crystal  space group  case  expt.  functional  remark  result
2Ha-TaSe2  -  under uniaxial strain of -1.6% in the [1-100] direction  -  HSE06+D3(BJ)  -  lowest optical phonon at the zone centre (negative if imaginary) 20.95 cm⁻¹
Sn4Ni2Pd  R-3m  -  -  MACE-MPA-0 (machine-learned potential)  without LO-TO splitting  top optical phonon 192 cm⁻¹
WLuSr2O6  C2/m  shear strain of +2.25% between the [100] and [010] directions  -  DFT-PBEsol  -  density of states within about 0.2 eV of the Fermi level 0.332 states/eV per atom; energy relative to the unstrained cell 0.999 meV/atom; shear stress 1.104 GPa
Sc5N4  R-3m  -  -  LDA (VWN)  -  density of states within about 0.2 eV of the Fermi level 0.284 states/eV per atom
HgLiKS2  I-4m2  -  -  PET-MAD-S 1.6 (machine-learned potential)  -  shear modulus (Hill average) 9.49 GPa; Young's modulus (Hill average) 25.46 GPa; elastic constant C11 63.88 GPa; elastic constant C12 6.85 GPa; elastic constant C13 13.18 GPa; elastic constant C33 47.53 GPa
YRhCuSi2  I-4m2  -  -  DFT-HSE06  -  lowest optical phonon at the zone centre (negative if imaginary) 137.3 cm⁻¹
Si5C  I-4m2  -  -  DFT-PBEsol  -  volume 16 Å³ per atom
AgBa2  I4/mcm  -  -  vdW-DF3-opt1  -  energy of formation -0.2 eV per atom
CsIO3  R3m  -  -  r2SCAN+D4  -  static permittivity 6
Fe7Ni  Im-3m  -  -  DFT-HSE06  -  energy of formation -0.1 eV per atom
Mg3ZnO4  P-6m2  at 3 GPa  -  DFT-r2SCAN  -  mean lattice thermal conductivity at 300 K 37.26 W/(m K); lattice thermal conductivity across the c axis at 300 K 33.50 W/(m K); lattice thermal conductivity along the c axis at 300 K 44.78 W/(m K); mean lattice thermal conductivity at 300 K with a single isotope of each element 38.98 W/(m K)
Pb3Gd  R-3m  -  Pb3Gd (Pm-3m): volume = 28.13 Å³/atom (diffraction)  DFT-PBEsol  -  volume 28 Å³ per atom
Cu2SrTe2  I4/mmm  under uniaxial strain of +2.4% in the [100] direction  -  DFT-HSE06  -  lowest optical phonon at the zone centre (negative if imaginary) 38.90 cm⁻¹
PbGeO4  Pnc2  -  -  PET-MAD-S 1.6 (machine-learned potential)  -  lowest optical phonon at the zone centre (negative if imaginary) 98.90 cm⁻¹
Ga2CaO4  Fd-3m  -  -  LDA (VWN)  -  hole mass (harmonic mean over directions) 2.901 m_e
ZnGaInO4  R3m  (0001) plane strained biaxially by -3%  -  DFT-r2SCAN  -  volume 11 Å³ per atom
TiHf3N4  I4/mmm  -  -  PBEsol+DMFT  -  largest lasting moment of a d shell in the paramagnet 0.151 μB; largest instantaneous moment of a d shell 1.472 μB; mass enhancement of the quasiparticles 1.131
Zn2Li2RbCsO4  C222  -  -  rMS-RPBEl  doubtful  hole mass (harmonic mean over directions) 2.832 m_e
Sc3AsS2Se4  Cm  -  -  HSE06+D3(BJ)  -  volume 21 Å³ per atom
SiSn  P-6m2  P = 1.5 GPa  -  DFT (LDA)  -  volume 26 Å³ per atom
Bi4CaSrO8  Cm  (100) plane strained biaxially by +2.4%  -  r2SCAN+D3(BJ)  -  volume 18 Å³ per atom
HfAu2Cs2Se3S  P1  with the lattice vectors of Cs2Ag2HfSe3S  -  DFT-HSE06  -  theoretical band gap 1.8 eV
IrTeI  P3m1  -  -  r2SCAN+D3(BJ)  -  energy of formation -0.3 eV per atom
ZrHfS4  P2/m  (001) plane strained biaxially by -1.6%  -  PBEsol on HSE06 bands+SOC  -  electron mobility at 300 K (mean over directions) 37.04 cm²/(V s); electron mobility at 300 K (in the strained plane, on average) 41.73 cm²/(V s); electron mobility at 300 K (normal to the strained plane) 27.66 cm²/(V s); hole mobility at 300 K (mean over directions) 31.11 cm²/(V s); hole mobility at 300 K (in the strained plane, on average) 39.96 cm²/(V s); hole mobility at 300 K (normal to the strained plane) 13.41 cm²/(V s)